First-principles data

| crystal | symmetry | case | observed | functional | remark | result |
|---|---|---|---|---|---|---|
| ordered Si0.75Sn0.25 | Pm-3m, cubic | - | - | vdW-DF3-opt1 | doubtful | density of states within about 0.2 eV of the Fermi level 0.411 states/eV per atom |
| Hf4SbC2As | P-6m2 | - | - | rSCAN | - | density of states within about 0.2 eV of the Fermi level 0.477 states/eV per atom |
| YPt3P | P4mm, tetragonal | - | - | HSEsol | - | computed band gap 0.00 eV |
| Ta2WSiC4 | P3m1 | -1.6% biaxial strain in the (0001) plane | - | DFT-PBEsol | - | volume 12.4 Å³/atom |
| Sc4Se3STe2 | C2, monoclinic | - | - | DFT-PBEsol | doubtful | mean electronic relative permittivity 12.02; long-wavelength refractive index (mean over directions) 3.467 |
| HgMg3Te4 | Amm2 | -2% uniaxial strain along [001] | - | DFT-r2SCAN | without LO-TO splitting | highest zone-center phonon frequency 278 cm-1 |
| YCuP | P-6m2, hexagonal | - | - | DFT-PBEsol | - | phonon-limited resistivity at 300 K 28.0 μΩ cm |
| InBiV2O8 | I-4m2, tetragonal | - | - | DFT-r2SCAN | - | formation energy -2.14 eV/atom |
| BSi2P | I-42d, tetragonal | 12 GPa | - | DFT-HSE06 | - | computed band gap 0.86 eV |
| AsH | Ama2, orthorhombic | - | - | r2SCAN+D3(BJ) | - | volume 16.7 Å³/atom |
| Mg2Zn4S5Se | P3m1, trigonal | - | - | DFT-HSE06 | - | computed band gap 2.87 eV |
| Cu4Zn2Sn2Se7S | P1, triclinic | 4.5 GPa | - | PET-MAD-S 1.6 (machine-learned potential) | - | lowest optical phonon at the zone centre (negative if imaginary) 36.20 cm⁻¹ |
| ε-bismuth oxide | - | ε_biax = -3% in the (100) plane | Bi2O3 (Pccn): a = 4.955, b = 12.73, c = 5.585 Å (293 K, diffraction, on the paper's own axes) | DFT-r2SCAN | doubtful: two programs disagree under PBEsol | lattice constant a 5.307 Å |
| GaAlPSb | P-4m2, tetragonal | - | - | DFT-r2SCAN | - | volume 24.5 Å³/atom |
| CdSbO2F | P21/m, monoclinic | ε_biax = +1% in the (100) plane | - | r2SCAN+D3(BJ) | - | lowest optical phonon at the zone centre (negative if imaginary) 24.99 cm⁻¹ |
| RaHfO3 | Pm-3m, cubic | - | - | DFT-HSE06 | - | computed band gap 5.21 eV |
| Li6S2Se | I4/mmm, tetragonal | - | - | DFT-r2SCAN | - | computed smallest direct gap 3.912 eV |
| Sn3As2SeS5 | P1, triclinic | - | - | DFT-PBEsol | - | computed band gap 0.00 eV |
| boron sulfide | Cmc21, orthorhombic | +1% uniaxial strain parallel to [100] | unstrained B2S3 (P21/c): volume = 20.04 Å³/atom (diffraction) | SevenNet-0 (machine-learned potential) | - | volume 15.5 Å³/atom |
| Ca2Co4B4ON | Cmmm, orthorhombic | -1.2% uniaxial strain parallel to [100] | - | DFT-PBEsol | - | lowest optical phonon at the zone centre (negative if imaginary) 174.1 cm⁻¹ |
| Cd4SnSb | P4/mmm, tetragonal | at the lattice parameters of Mg4SnSb | - | DFT (LDA) | - | density of states within about 0.2 eV of the Fermi level 0.362 states/eV per atom |
| Cu3VSe3Te | R3m, rhombohedral | - | - | DFT-PBEsol | - | computed smallest direct gap 1.118 eV |
| Mg2TiAl | P4/mmm | - | - | DFT (LDA) | - | volume 17.7 Å³/atom |
| LaZnSi | P-6m2, hexagonal | - | - | DFT-HSE06 | - | density of states within about 0.2 eV of the Fermi level 0.513 states/eV per atom; mean Fermi velocity 4.571 10⁵ m/s |